DFT results

Crystal, Symmetry, Case, Functional, Magnetic moment per atom [Bohr magnetons per atom], experiment
(110) monoclinic MnSb4 surface, #12, film thickness 3.9 Å, RPBE, 0.8, -
NaCrSe2, R-3m, -, r2SCAN, 0.8, "saturation moment per atom 0.75 μB (single crystal, in a saturating field, 2 K, SQUID magnetometry)"
(101) tetragonal Gd2O2Se surface, #139, film thickness 3.6 Å, PBEsol, 2.8, -
rhombohedral ScFeCl6, #146, "sheet, 1 monolayer", LAK, 0.6, -
CeCu2Ge2, I4/mmm, -, PBEsol, 0.1, -
rhombohedral CrSiTe3, #148, "sheet, 3 ML", LDA (VWN), 0.6, -
Ti, -, "(10-10) film, around 14 angstroms thick, outermost titanium swapped out for tantalum", PBEsol, 0.0, -
trigonal NaTiWO4, #156, "sheet, 1 monolayer", optB86b-vdW, 0.1, -